Task: estimate the WC result for Nb3Ta8 in #12.
Answer: electronic density of states near the Fermi level (within about 0.4 eV) 1.365 states/eV per atom

Q: What does GGA-PBEsol give for Ba3SrAu2O in Cmme?
A: The theoretical density is 7.043 g/cm^3, the average distance from each atom to its closest neighbor is 2.842 Å, the a is 7.151 Å, the lattice constant b is 16.69 Å and the lattice parameter c is 7.188 Å.

Task: estimate the GGA-PBEsol result for Tl2TaSCl5 in I4mm.
Answer: effective mass of electrons 1.22 m0

Q: What does DFT-LDA give for NbRh2Zn in #225?
A: The electronic density of states near the Fermi level (within about 0.2 eV) is 0.810 states/eV per atom and the average vF is 2.647 10⁵ m/s.

Task: estimate the WC result for AgBaGa2Pb in #44.
Answer: electronic density of states near the Fermi level (within about 0.2 eV) 0.438 states/eV per atom

Task: estimate the r2SCANh result for YbI2 in Pnnm (+5.4% shear strain between [001] and [100]) (remark: 4f levels left out).
Answer: theoretical min. direct gap 4.696 eV and median of the optical transition energies 8.014 eV

Q: What does r²SCAN give for CuRu4 in #71 ((001) plane strained biaxially by +2.4%)?
A: The electronic density of states near the Fermi level (within about 0.2 eV) is 1.097 states/eV per atom, the E_strain is 25.54 meV atom⁻¹ and the average in-plane stress (tensile positive) is 12.10 GPa.

Q: What does r2SCAN-L give for ordered CrZr0.5Ti0.5N2 in #12 (up-up-down magnetic order)?
A: The total magnetic moment per atom is 0.05 μB per atom.

Task: estimate the B1WC result for Na2Ta2Se3S in P3m1 (-2% biaxial strain in the (0001) plane) (remark: doubtful: the k-points may have missed a band edge, or a crossing of bands).
Answer: theoretical min. direct gap 1.981 eV

Task: estimate the LAK result for C2Mo3N3Ta2 in #156.
Answer: electronic density of states near the Fermi level (within about 0.2 eV) 0.187 states/eV per atom

Q: What does PET-MAD-S 1.6 (machine-learned potential) give for MgHg3S2Se2 in R3m?
A: The average volume per atom is 21.8 Å³/atom.

Task: estimate the WC result for Pb5SSe5 in #12.
Answer: electronic density of states near the Fermi level (within about 0.4 eV) 0.597 states/eV per atom

Task: estimate the HSE result for Cl6KV in #216 ([111] axis strained by +2%, remaining dimensions unchanged).
Answer: theoretical min. direct gap 2.028 eV, E_strain 0.143 meV atom⁻¹ and uniaxial stress (+ tensile, − compressive) 0.191 GPa

Q: What does GGA-PBEsol give for B3AlN4 in Amm2?
A: The arithmetic mean of the Voigt and Reuss shear moduli is 214.6 GPa, the Young's modulus (Voigt–Reuss–Hill average) is 522.3 GPa, the Poisson's ratio (Hill) is 0.217, the Vickers hardness (empirical model) is 32.40 GPa and the longitudinal sound velocity vl (polycrystalline) is 13.19 km s⁻¹.

Task: estimate the PBEsol+DMFT result for molybdenum iron boride in #127 ((110) plane strained biaxially by +1.6%).
Answer: highest long-lived on-site d-electron moment in the paramagnetic (PM) phase 1.649 μB and largest instantaneous d-shell magnetic moment 2.229 μB

Task: estimate the r²SCAN result for CrTiV4 in #216 (in the TiV4W lattice) (remark: doubtful).
Answer: total magnetic moment per atom 0.13 μB per atom

Q: What does r²SCAN give for BiSbTe2Se2 in Cm?
A: The average volume per atom is 34.4 Å³/atom.

Task: estimate the MACE-MPA-0 (machine-learned potential) result for C2LiO2 in #12.
Answer: arithmetic mean of the Voigt and Reuss shear moduli 18.18 GPa, Young's modulus (Voigt–Reuss–Hill average) 48.32 GPa, Poisson's ratio (Hill) 0.329, longitudinal sound velocity vl (polycrystalline) 6.324 km s⁻¹, polycrystalline shear wave velocity 3.195 km s⁻¹ and ΘD (elastic) 469.3 K

Q: What does vdW-DF-cx give for CsF6Fe in #148?
A: The total magnetic moment per atom is 0.38 μB per atom.

When unstrained CrN (Fm-3m) is measured, the volume is 8.92 Å³/atom (diffraction).
Task: estimate the GGA-PBEsol result for chromium nitride in #139 ((110) plane strained biaxially by -2%).
Answer: average volume per atom 8.2 Å³/atom

Task: estimate the HSE result for ordered In0.5Al0.5P0.5Sb0.5 in #47 (in the InGaPSb lattice) (remark: doubtful).
Answer: average vF 10.91 10⁵ m/s

In the lab, unstrained LaNbO4 (monoclinic fergusonite, C2/c) shows a band gap of 4.35 eV (powder, UV-vis diffuse reflectance).
Q: What does HSE give for m-lanthanum niobate (applied [100]–[010] shear of +2.25%)?
A: The theoretical min. direct gap is 5.523 eV, the harmonic average of the effective mass of holes over crystal directions is 1.716 m0, the E_strain is 0.603 meV atom⁻¹ and the tangential stress is 0.598 GPa.

Q: What does r2SCAN+rVV10 give for chromium(II) chloride in #4?
A: The total magnetic moment per atom is 0.00 μB per atom.

Q: What does DFT-LDA give for Rb2Sc2Bi2S in I4/mmm (remark: doubtful: it includes the strain energy of another functional's geometry)?
A: The formation energy per atom is -1.03 eV/atom.

Q: What does rev-vdW-DF2 give for ordered ZrNBr0.5I0.5 in #25?
A: The arithmetic mean of the Voigt and Reuss shear moduli is 27.19 GPa, the Young's modulus (Voigt–Reuss–Hill average) is 66.35 GPa and the Poisson's ratio (Hill) is 0.220.

Task: estimate the HSE result for Ta4Ru2NiAl9 in P4mm.
Answer: compression modulus 166 GPa

Task: estimate the r²SCAN result for Cd6SSeTe4 in P3m1.
Answer: formation energy per atom -0.60 eV/atom

Q: What does TPSSh give for Cl6Fr2KSc in #225 (in the Fr2KAlCl6 lattice)?
A: The theoretical band gap Eg is 5.27 eV.

Task: estimate the r²SCAN result for Al2STe2 in #44.
Answer: average volume per atom 29.6 Å³/atom

Measurements on Ar (solid, Fm-3m) find an electron mass of 0.5 m_e (from Wannier series of Xe impurity, impurity exciton spectra).
Task: estimate the LDA (VWN) result for hexagonal close-packed argon.
Answer: effective mass of electrons 0.60 m0

Task: estimate the GGA-PBEsol result for α-tin(II) pyrophosphate.
Answer: theoretical band gap Eg 3.19 eV

Task: estimate the MACE-MPA-0 (machine-learned potential) result for AlCo3Mo4Nb8 in #221.
Answer: arithmetic mean of the Voigt and Reuss shear moduli 64.75 GPa, Young's modulus (Voigt–Reuss–Hill average) 175.8 GPa, c11 282.2 GPa, c12 167.0 GPa, c44 69.98 GPa and Poisson's ratio (Hill) 0.357